wurtzite mercuric selenide, on the lattice of CdSe
functional: r²SCAN
remark: without LO-TO splitting
ω_max(Γ): 183 cm-1
experimental value: unstrained HgSe (F-43m): highest zone-centre phonon = 133 cm⁻¹ (90 K, Raman scattering)

AgCuAl [Imm2, no. 44]
functional: GGA-PBEsol
remark: without LO-TO splitting
ω_max(Γ): 259 cm-1

ordered In₀.₅Al₀.₅P [P4̄m2, no. 115], -1% biaxial strain in the (001) plane
functional: GGA-PBEsol
remark: without LO-TO splitting
ω_max(Γ): 418 cm-1

indium monosulfide, free-standing 2D crystal
functional: MACE-MPA-0 (machine-learned potential)
remark: without LO-TO splitting
ω_max(Γ): 280 cm-1

GaAl₆As₅Sb₂ [R3m, no. 160]
functional: PET-OMat-S (machine-learned potential)
remark: without LO-TO splitting
ω_max(Γ): 364 cm-1

Fe₃AsO₇ [R3m, no. 160]
functional: CHGNet 0.3.0 (machine-learned potential)
remark: without LO-TO splitting
ω_max(Γ): 804 cm-1

TaSbO₅ [I4mm, no. 107]
functional: PET-OMAD-S (machine-learned potential)
remark: without LO-TO splitting
ω_max(Γ): 990 cm-1

HgHF [F4̄3m, no. 216]
functional: PET-MAD-S 1.6 (machine-learned potential)
remark: without LO-TO splitting
ω_max(Γ): 234 cm-1

ordered Ge₀.₁₂₅Si₀.₈₇₅ [R3, no. 146]
functional: CHGNet 0.3.0 (machine-learned potential)
remark: without LO-TO splitting
ω_max(Γ): 355 cm-1

LuNi₂B₂Ge [I4/mmm, no. 139]
functional: MACE-MPA-0 (machine-learned potential)
remark: doubtful: it relaxed to a cell whose proportions differ from the given one's by over 8%; without LO-TO splitting
ω_max(Γ): 517 cm-1

Ba2PCl [R-3m], +4.5% uniaxial strain along [1-100]
functional: PET-OMat-S (machine-learned potential)
remark: without LO-TO splitting
ω_max(Γ): 211 cm-1

ordered HfSn₀.₅Si₀.₅O₄ [I4̄m2, no. 119], +3% biaxial strain in the (001) plane
functional: GGA-PBE
remark: without LO-TO splitting
ω_max(Γ): 895 cm-1

L12 LaPb₃
functional: GGA-PBE
remark: without LO-TO splitting
ω_max(Γ): 110 cm-1

ordered HgS₀.₅Se₀.₅ [P3m1, no. 156], -0.75% biaxial strain in the (0001) plane
functional: GGA-PBE
remark: without LO-TO splitting
ω_max(Γ): 230 cm-1

AuCuSn₂ [P3̄m1, no. 164], -3.6% uniaxial strain along [0001], other dimensions held
functional: GGA-PBEsol
remark: without LO-TO splitting
ω_max(Γ): 258 cm-1

KAuBr₂ [P3̄m1, no. 164]
functional: optB88-vdW
remark: without LO-TO splitting
ω_max(Γ): 148 cm-1